Calculated properties

## BaFeO3 (space group Pm-3m), spin-polarized, FM
HSE06 hybrid DFT results
total magnetic moment per atom: 0.80 μB/atom
measured: BaFeO3 (cubic perovskite, Pm-3m): saturation moment per atom = 0.7 μB (powder, in a saturating field, magnetisation)

## Mg3CuCl8, sheet, -0.8% biaxial strain in its plane
DFT (PBE) results
total magnetic moment per atom: 0.08 μB/atom

## La3FeAl2O9 (space group P4/mmm)
vdW-DF results
total magnetic moment per atom: 0.15 μB/atom

## RuCo (space group Pm), under biaxial strain of +1.5% in the (001) plane, other dimensions fixed
DFT (PBEsol) results
total magnetic moment per atom: 0.46 μB/atom